Computed values

EAM (force field) gives NiAl (space group Pmmn) (remark: doubtful: it relaxed to a cell whose proportions differ from the given one's by over 8%) an atomic volume of 13.9 Å³/atom. As measured, NiAl (Pm-3m) has a volume of 11.96 Å³/atom (diffraction). DFT (PBEsol) gives RhPt4Au4 (space group #139) a bulk elastic modulus of 231 GPa. DFT (PBEsol) gives ScRhGe (space group #189) (same cell size and shape as ScCuGe) a density of states within about 0.2 eV of the Fermi energy of 0.410 states/eV per atom. MACE-MPA-0 (machine-learned potential) gives NiCu2Sn2 (space group P-6m2) (+3.6% shear strain between [1-100] and [0001]) an elastic strain energy of 1.920 meV per atom and a stress in shear of 1.024 GPa. PBEsol+DMFT gives V3Mo (space group #225) a calculated energy band gap of 0.00 eV. BEEF-vdW gives LaAgSb (space group #187) an atomic volume of 27.8 Å³/atom. DFT (PBEsol) gives Sc3B4 (space group #71) a bulk elastic modulus of 135 GPa. HLE17 gives GaAlB2N4 (space group #160) a conduction-band effective mass of 0.46 m₀. MS1 predicts that In2Al2As3Bi (space group #160) has a density of states within about 0.2 eV of the Fermi energy of 0.104 states/eV per atom. DFT-LDA predicts that B2PAs (space group P-4m2) (at 4 GPa) has a lowest optical-branch frequency at the BZ center (negative for an imaginary mode) of 249.6 1/cm. DFT-LDA predicts that ScGa2AlN4 (space group #156) has an atomic volume of 11.6 Å³/atom. r2SCAN+D3(BJ)-ATM gives Ag2SiS3 (space group Cc) (remark: doubtful: it includes the strain energy of another functional's geometry) a ΔHf of -0.51 eV per atom. DFT (PBEsol) gives MgHfO3 (space group R-3) (remark: doubtful) a lattice contribution to the c-axis thermal conductivity at 300 K of 8.451 W/m·K. DFT (PBEsol) gives RbKSe5 (space group #8) a conduction-band effective mass of 0.32 m₀. DFT (PBEsol) predicts that Na3AgAu2F6 (space group #12) has a shear modulus (VRH average) of 11.70 GPa, an isotropic Young's modulus in the Voigt–Reuss–Hill (VRH) scheme of 32.10 GPa, a Γ-point frequency of the computational cell's topmost phonon branch of 502.3 1/cm, an alloy formation enthalpy from the C2/m parent compounds NaAgF2 and NaAuF2 of -10.64 meV per atom, an isotropic Poisson ratio (VRH) of 0.372 and a polycrystalline P-wave velocity of 3.004 km s⁻¹. DFT (PBEsol) gives Rb2Cd2OSe2 (space group #12) a static dielectric constant of 11.9. HISS predicts that LaMn2Si2 (space group #139) (remark: doubtful) has a lowest optical-branch frequency at the BZ center (negative for an imaginary mode) of 138.0 1/cm. r2SCAN+D4 gives Cs2Cu2Cl2IBr (space group Amm2) (remark: doubtful) a mh* (harmonic average over directions) of 3.502 m₀. DFT (PBEsol) gives Th2As2Se (space group #164) a shear modulus (VRH average) of 18.81 GPa, an isotropic Young's modulus in the Voigt–Reuss–Hill (VRH) scheme of 52.62 GPa, a c11 of 107.2 GPa, a c12 of 75.97 GPa, a c13 of 73.86 GPa and a c33 of 120.9 GPa. BKS (force field) predicts that low quartz (SiO2) (under 3 GPa) has an atomic volume of 11.9 Å³/atom. Measurements on SiO2 (P3221) at ambient pressure find a volume of 12.58 Å³/atom (298 K, diffraction). DFT (PBEsol) gives TiNbN2 (space group Pmm2) a ΔHf of -1.44 eV per atom. HSE06 hybrid DFT gives Sc3CuIn3Si2 (space group #189) a density of states within about 0.2 eV of the Fermi energy of 0.418 states/eV per atom. PET-MAD-S 1.6 (machine-learned potential) gives Ba3Ga2O6 (space group #139) (remark: without LO-TO splitting) a highest phonon wavenumber at q = 0 (without LO–TO splitting) of 605 1/cm. HLE16 predicts that Cs2AlCl5 (space group #107) has a mean electronic dielectric constant ε∞ of 2.092, a directionally averaged long-wavelength refractive index of 1.446 and a birefringence Δn (ne − no) of -0.022. vdW-DF3-opt2 gives Mo3S3Se2Te (space group #156) a ΔHf of -0.54 eV per atom. DFT-LDA gives Ca3MgF8 (space group #71) an atomic volume of 14.0 Å³/atom. PET-MAD-S 1.6 (machine-learned potential) predicts that HfZnAl2 (space group #65) has an atomic volume of 16.3 Å³/atom. RPA@r2SCAN gives Ti2InAl (space group #119) a ΔHf of -0.26 eV per atom. DFT (PBEsol) gives Tl2HSBr (space group P4mm) (remark: without LO-TO splitting) a highest phonon wavenumber at q = 0 (without LO–TO splitting) of 2495 1/cm. HSE06 hybrid DFT gives Ti3Ru2Ir (space group #123) an atomic volume of 14.4 Å³/atom. rVV10 predicts that ZrMo2O8 (space group #164) (remark: doubtful: it relaxed to a cell whose proportions differ from the given one's by over 8%) has a ΔHf of -2.53 eV per atom. HSE06 hybrid DFT gives Ca3Ir2Au (space group #123) an atomic volume of 20.8 Å³/atom.